Computed values

According to PBE, CoNiSi$_4$ (space group No. 123) (uniaxially strained by +2% along [001], zero transverse strain) (remark: without LO-TO splitting) has a maximum zone-center phonon frequency (no LO-TO splitting) of 383 cm⁻¹.
At the MACE-MPA-0 (machine-learned potential) level, P4As (space group I4/mmm) (remark: without LO-TO splitting) shows a maximum zone-center phonon frequency (no LO-TO splitting) of 347 cm⁻¹.
At the PET-OMat-S (machine-learned potential) level, hexagonal close-packed Y (remark: without LO-TO splitting) shows a maximum zone-center phonon frequency (no LO-TO splitting) of 141 cm⁻¹.
According to PBEsol, NaBiO3 (space group R3c) (started as R3c) (remark: without LO-TO splitting) has a maximum zone-center phonon frequency (no LO-TO splitting) of 621 cm⁻¹.
According to r2SCAN, NaCuS (space group P4/nmm) (remark: without LO-TO splitting) has a maximum zone-center phonon frequency (no LO-TO splitting) of 268 cm⁻¹.
At the PBEsol level, ordered Mg$_{0.75}$Zn$_{0.25}$Se (space group No. 215) (remark: without LO-TO splitting) shows a maximum zone-center phonon frequency (no LO-TO splitting) of 304 cm⁻¹.
According to SevenNet-0 (machine-learned potential), MnFe$_2$CoB$_2$ (space group No. 8) (remark: without LO-TO splitting) has a maximum zone-center phonon frequency (no LO-TO splitting) of 572 cm⁻¹.
At the MACE-MPA-0 (machine-learned potential) level, AgTaS$_3$ (space group No. 161) (remark: without LO-TO splitting) shows a maximum zone-center phonon frequency (no LO-TO splitting) of 416 cm⁻¹.
At the PET-OMat-S (machine-learned potential) level, FeB-type TiSi (space group Pnma) (remark: without LO-TO splitting) shows a maximum zone-center phonon frequency (no LO-TO splitting) of 441 cm⁻¹.
At the PET-OMAD-S+D3(BJ) (machine-learned potential) level, ordered Ge$_{1.5}$Sn$_{1.5}$N$_4$ (space group No. 174) (remark: without LO-TO splitting) shows a maximum zone-center phonon frequency (no LO-TO splitting) of 838 cm⁻¹.
At the MACE-MPA-0 (machine-learned potential) level, ordered Si$_{0.5}$Ge$_{0.5}$O$_2$ (space group No. 65) (remark: without LO-TO splitting) shows a maximum zone-center phonon frequency (no LO-TO splitting) of 859 cm⁻¹.
At the PBE level, CsBa2AsBr2 (space group P-6m2) (+0.75% biaxial strain in the (0001) plane) (remark: without LO-TO splitting) shows a maximum zone-center phonon frequency (no LO-TO splitting) of 149 cm⁻¹.
At the r2SCAN+D3(BJ) level, trigonal Te (under biaxial strain of +1.5% in the (11-20) plane) (remark: without LO-TO splitting) shows a maximum zone-center phonon frequency (no LO-TO splitting) of 139 cm⁻¹. Measurements on unstrained Te (crystalline tellurium, P3121) find a highest zone-centre phonon of 142 cm⁻¹ (Raman scattering).
According to PBEsol, Si$_5$C$_3$ (space group No. 215) (under biaxial strain of +3% in the (001) plane) (remark: without LO-TO splitting) has a maximum zone-center phonon frequency (no LO-TO splitting) of 646 cm⁻¹.
According to SevenNet-l3i5 (machine-learned potential), K$_3$SbO$_3$ (space group No. 217) (remark: without LO-TO splitting) has a maximum zone-center phonon frequency (no LO-TO splitting) of 615 cm⁻¹.
At the PET-MAD-S 1.6 (machine-learned potential) level, antifluorite Li$_2$O (under biaxial strain of -2% in the (111) plane) (remark: without LO-TO splitting) shows a maximum zone-center phonon frequency (no LO-TO splitting) of 586 cm⁻¹. Experiment gives unstrained Li2O (antifluorite, Fm-3m) a highest zone-centre phonon of 520 cm⁻¹ (powder, Raman spectroscopy).
According to PBEsol, cubic Laves phase LaAl$_2$ (remark: without LO-TO splitting) has a maximum zone-center phonon frequency (no LO-TO splitting) of 328 cm⁻¹.
According to PBEsol, TaRhRu$_2$ (space group No. 123) (remark: without LO-TO splitting) has a maximum zone-center phonon frequency (no LO-TO splitting) of 218 cm⁻¹.
According to PBE+D3(BJ), Ca$_2$H$_2$ClBr (space group No. 99) (remark: without LO-TO splitting) has a maximum zone-center phonon frequency (no LO-TO splitting) of 1030 cm⁻¹.
According to PBE+D3(BJ), As$_2$S$_3$ (space group No. 12) (remark: without LO-TO splitting) has a maximum zone-center phonon frequency (no LO-TO splitting) of 338 cm⁻¹.
At the LDA level, ordered Ge$_{0.75}$Si$_{0.25}$ (space group No. 187) (remark: without LO-TO splitting) shows a maximum zone-center phonon frequency (no LO-TO splitting) of 467 cm⁻¹.
According to PBEsol, CdZnSc$_4$O$_8$ (space group No. 216) (remark: without LO-TO splitting) has a maximum zone-center phonon frequency (no LO-TO splitting) of 648 cm⁻¹.
At the PBE level, Ni$_2$In$_3$ (space group No. 164) (+2% (0001) biaxial strain, out-of-plane dimension fixed) (remark: without LO-TO splitting) shows a maximum zone-center phonon frequency (no LO-TO splitting) of 192 cm⁻¹.
At the PBE level, HfZrO4 (space group P-4m2) (remark: without LO-TO splitting) shows a maximum zone-center phonon frequency (no LO-TO splitting) of 640 cm⁻¹.
According to WC, Ni2AuSn (space group F-43m) (remark: without LO-TO splitting) has a maximum zone-center phonon frequency (no LO-TO splitting) of 196 cm⁻¹.
According to MACE-MPA-0 (machine-learned potential), Ru$_4$Co$_3$Ni (space group No. 123) (remark: without LO-TO splitting) has a maximum zone-center phonon frequency (no LO-TO splitting) of 213 cm⁻¹.
According to PET-MAD-S 1.6+D3(BJ) (machine-learned potential), wurtzite AlP (space group No. 186) (remark: without LO-TO splitting) has a maximum zone-center phonon frequency (no LO-TO splitting) of 444 cm⁻¹.